When NiCu2Al (space group F-43m) is calculated with GGA-PBEsol (remark: without LO-TO splitting), the highest optical phonon frequency at Γ is 316 cm⁻¹.

When ScAlN2 (space group P-4m2) (on the lattice of GaAlN2) is calculated with HSE, the calculated bandgap energy is 3.1 eV.

When rock-salt CaS (space group Fm-3m) (-2% uniaxial strain along [001]) is calculated with PBEsol+D3 (remark: doubtful), the electron effective mass is 0.37 mₑ.

We ran MACE-MPA-0 (machine-learned potential) on WGeC2 (space group P-4m2) and found that its E_form is 0.5 eV/atom.

We ran PET-OMAD-S (machine-learned potential) on P-Ti3AlC (-1.5% biaxial strain in the (001) plane) and found that its elastic strain energy is 7.257 meV/atom and its average in-plane stress (σ_xx + σ_yy)/2 (tensile > 0) is -5.598 GPa.

We ran revTPSS on wurtzite CdSe and found that its cell volume per atom is 29 Å^3/atom. In the lab, CdSe (P63mc) shows a volume of 28.05 Å³/atom (diffraction).

We ran LDA on K (space group Im-3m) (at 4 GPa) and found that its density of states within about 0.2 eV of the Fermi energy is 0.708 states/eV per atom and its mean Fermi speed is 7.416 10⁵ m/s.

When InGaN2 (space group R3m) (+1% uniaxial strain along [0001], other dimensions held) is calculated with GFN1-xTB (tight binding), the elastic strain energy is 0.691 meV/atom and the uniaxial stress (+ tensile, − compressive) is 1.481 GPa.

We ran HSE on In3BP4 (space group P-43m) and found that its calculated bandgap energy is 1.1 eV.

When SrGe2 (space group P6/mmm) is calculated with r²SCAN, the cell volume per atom is 26 Å^3/atom. When SrGe2 (P-3m1) is measured, the volume is 25.11 Å³/atom (diffraction).

We ran PBE+rVV10L+U on CdGeN2 (space group R-3m) (on the lattice of ZnGeN2) and found that its m_h* (harmonic average over directions) is 0.556 mₑ.

We ran MS2 on Li2AgGe (space group F-43m) and found that its density of states within about 0.2 eV of the Fermi energy is 0.262 states/eV per atom and its mean Fermi speed is 9.674 10⁵ m/s.

When MgZnSe2 (space group P3m1) is calculated with GGA-PBEsol, the frequency of the lowest Γ-point optical mode (negative values denote imaginary frequencies) is 49.16 cm⁻¹, the one-third of the trace of the high-frequency dielectric tensor is 5.971, the average κ_L at 300 K is 10.48 W m⁻¹ K⁻¹, the in-plane (⊥ c) lattice thermal conductivity at 300 K is 10.93 W m⁻¹ K⁻¹, the phonon thermal conductivity along the c-axis at 300 K is 9.576 W m⁻¹ K⁻¹ and the average lattice thermal conductivity of the isotopically pure crystal at 300 K is 11.04 W m⁻¹ K⁻¹.

We ran PET-OMAD-S (machine-learned potential) on PbSb2O6-type SrSb2O6 and found that its VRH shear modulus G is 44.80 GPa, its Hill Young's modulus E_H is 115.8 GPa, its single-crystal elastic constant C11 is 217.4 GPa, its single-crystal elastic constant C12 is 103.1 GPa, its single-crystal elastic constant C13 is 49.72 GPa and its single-crystal elastic constant C33 is 94.44 GPa.

When GaAl2AsSb2 (space group Cm) is calculated with PET-MAD-S 1.6 (machine-learned potential), the cell volume per atom is 27 Å^3/atom.

We ran PET-MAD-S 1.6 (machine-learned potential) on K4ZnAs2 (space group R-3m) (+2% biaxial strain in the (0001) plane) (remark: without LO-TO splitting) and found that its highest optical phonon frequency at Γ is 334 cm⁻¹.

We ran GGA-PBEsol on Mg3Sb2 (space group P-3m1) (-1.5% uniaxial strain along [11-20], other dimensions held) and found that its frequency of the lowest Γ-point optical mode (negative values denote imaginary frequencies) is 76.93 cm⁻¹.

We ran r²SCAN on Ti3NbN4 (space group Pm-3m) and found that its cell volume per atom is 10 Å^3/atom.

We ran PET-OMat-S (machine-learned potential) on ZnIn2 (space group Fm-3m) and found that its longitudinal sound velocity v_l (polycrystalline) is 2.601 km s⁻¹, its shear sound speed (polycrystalline) is 0.961 km s⁻¹ and its Debye temperature from elastic constants is 111.5 K.

We ran HSE06@PBE on InAlN2 (space group Pmc21) and found that its calculated bandgap energy is 2.5 eV. Experimentally, Al0.5In0.5N (alloy, wurtzite, P63mc) has an optical gap of 2.56 eV (film, sputtered on sapphire, degenerate n-type 10^20-10^21 cm-3, Burstein-Moss shifted).

We ran PBE+D3(BJ) on CdCl2 (space group R-3m) (+2.4% uniaxial strain along [11-20]) (remark: without LO-TO splitting) and found that its highest optical phonon frequency at Γ is 222 cm⁻¹.

When TiC2 (space group P6/mmm) is calculated with GGA-PBEsol, the frequency of the lowest Γ-point optical mode (negative values denote imaginary frequencies) is -440.9 cm⁻¹.

We ran GGA-PBE on rock-salt PbSe (space group Fm-3m) and found that its compression modulus is 47 GPa. Measurements on it find a bulk modulus of 54.1 GPa (298 K).

We ran GGA-PBEsol on GaAs (+3% biaxial strain in the (001) plane) and found that its density is 5.128 g/cm³, its mean distance to the closest neighbouring atom is 2.479 Å, its distance from arsenic to the closest atom in its first coordination shell is 2.479 Å and its maximum first-shell bond length around arsenic is 2.479 Å. Measurements on unstrained GaAs (cubic, F-43m) find a density of 5.32 g/cm³ (298 K).

When NbGeSb (space group P4/nmm) is calculated with rev-vdW-DF2, the density of states within about 0.2 eV of the Fermi energy is 0.304 states/eV per atom.

When B1 TiC (-0.5% uniaxial strain along [111]) is calculated with GFN1-xTB (tight binding), the cell volume per atom is 10 Å^3/atom. Measurements on unstrained TiC (Fm-3m) find a volume of 10.13 Å³/atom (diffraction).

We ran rev-vdW-DF2 on BN (space group P-6m2) (-1.5% biaxial strain in the (0001) plane) and found that its a-axis length is 2.475 Å, its unit-cell parameter c is 6.512 Å, its density is 2.386 g/cm³, its mean distance to the closest neighbouring atom is 1.429 Å, its distance from boron to the closest atom in its first coordination shell is 1.429 Å and its maximum first-shell bond length around boron is 1.429 Å. In experiments on unstrained BN (phase not stated), the density is 2.25 g/cm³ (ceramic, 0 to 5% porosity). In experiments on unstrained BN (α, hexagonal, P-6m2), a = 2.504, c = 6.661 Å.

We ran LDA on 4H-Au (space group P63/mmc) and found that its density of states within about 0.2 eV of the Fermi energy is 0.290 states/eV per atom and its mean Fermi speed is 13.05 10⁵ m/s.

When TiZr2N3 (space group I4/mmm) is calculated with PET-OMAD-S (machine-learned potential), the E_form is -1.9 eV/atom.

When Sc3AlC (space group Pm-3m) (on the lattice of Ti3AlC) is calculated with GGA-PBEsol, the density of states within about 0.2 eV of the Fermi energy is 0.332 states/eV per atom.

We ran GGA-PBE on OsO2 (space group P42/mnm) (-3% biaxial strain in the (110) plane) and found that its cell volume per atom is 10 Å^3/atom. In the lab, unstrained OsO2 (P42/mnm) shows a volume of 10.75 Å³/atom (diffraction).

When zinc-blende PbS is calculated with GGA-PBEsol, the Γ-point frequency of the computational cell's topmost phonon branch is 177.9 cm⁻¹ and the E − E_rocksalt is 263.5 meV/atom.